| Crystal | Symmetry | Case | Theory | Remark | Result | expt. |
|---|---|---|---|---|---|---|
| GeSi₇C₈ | No. 160 | - | PBEsol | - | computed widest gap near the Fermi level 1.278 eV; computed gap between filled and empty levels 1.278 eV | - |
| Cd₂SSe | No. 156 | substitutional Au on the Cd site (next to 3 S and 1 Se), 1 in 18 | PBE0 | - | computed widest gap near the Fermi level 1.044 eV; computed gap between filled and empty levels 1.037 eV; net spin moment of the cell 1 μB; largest spin moment on one atom 0.223 μB | - |
| GeSiO₄ | No. 7 | - | HSE06@PBE | - | computed widest gap near the Fermi level 5.895 eV; computed gap between filled and empty levels 5.895 eV | - |
| Cd2HgS3 | I-4m2 | neutral S-on-Hg antisite, under +1% of biaxial strain in the (001) plane, 30-atom cell | HSE06 | - | computed widest gap near the Fermi level 1.670 eV; computed gap between filled and empty levels 1.670 eV | - |
| 1T-HfS2 | P-3m1 | - | r2SCAN+rVV10 | - | computed widest gap near the Fermi level 1.330 eV; computed gap between filled and empty levels 1.330 eV | band gap 2.0 eV (indirect) |
| ε-FeSi | P213 | - | HSE06 | - | computed widest gap near the Fermi level 1.417 eV; computed gap between filled and empty levels 1.417 eV | band gap 0.04 eV (approximate, correlated semiconductor, low-temperature gap) |
| wurtzite zinc selenide | - | neutral vacancy on the Se sublattice, under +2% of biaxial strain in the (0001) plane, 36-atom cell | HSE06@PBE | - | computed widest gap near the Fermi level 2.196 eV; computed gap between filled and empty levels 2.196 eV | undoped ZnSe (wurtzite, P63mc): band gap 2.83 eV (300 K, direct) |
| zinc-blende SiGe | - | neutral interstitial Li atom, 54-atom cell | mBJ | - | computed widest gap near the Fermi level 1.159 eV; computed gap between filled and empty levels 0.000 eV | Si0.5Ge0.5 (alloy, amorphous): optical gap 1.43 eV (film, hydrogenated a-Si,Ge:H, about 50 at.% Ge, magnetron sputtered, Tauc plot) |
| HfZrSi₂O₈ | No. 119 | neutral antisite Zr on the Si sublattice (site 2 of 2), 36-atom cell | PBE | - | computed widest gap near the Fermi level 4.691 eV; computed gap between filled and empty levels 4.691 eV | - |
| Ba₂SnTiO₆ | No. 38 | neutral vacancy on the Ba sublattice, 30-atom cell | PBE | doubtful: the moment doesn't fit the electron count, so bands are partly filled on this k-mesh | computed widest gap near the Fermi level 1.839 eV; computed gap between filled and empty levels 0.000 eV | - |
| GaSc₃O₆ | No. 148 | substitutional Cd on the Sc site (site 1 of 2), 1 in 12 | HSEsol | - | computed widest gap near the Fermi level 5.245 eV; computed gap between filled and empty levels 0.000 eV; net spin moment of the cell 1 μB; largest spin moment on one atom 0.115 μB | - |
| magnesium germanium nitride (MgGeN₂) | No. 166 | substitutional S on the N site, 1 in 14 | PBE+D3(BJ) | - | computed widest gap near the Fermi level 1.735 eV; computed gap between filled and empty levels 0.000 eV | MgGeN2 (Pna21): band gap 4.28 eV (film, optical transmittance) |
| InAlAsSb | No. 160 | - | r2SCANh | - | computed widest gap near the Fermi level 0.787 eV; computed gap between filled and empty levels 0.787 eV | - |
| half-Heusler LiMgBi | - | - | HSE06 | - | computed widest gap near the Fermi level 1.111 eV; computed gap between filled and empty levels 1.111 eV | band gap 0.4 eV (antifluorite type) |
| Si₃Ge₃N₈ | No. 6 | substitutional C on the N site (site 5 of 8), 12.5% C | PBE0@PBE | doubtful | computed widest gap near the Fermi level 2.104 eV | - |
| ScGaYAlN₄ | No. 6 | - | r2SCAN+D3(BJ)-ATM | - | computed widest gap near the Fermi level 2.234 eV; computed gap between filled and empty levels 2.234 eV | - |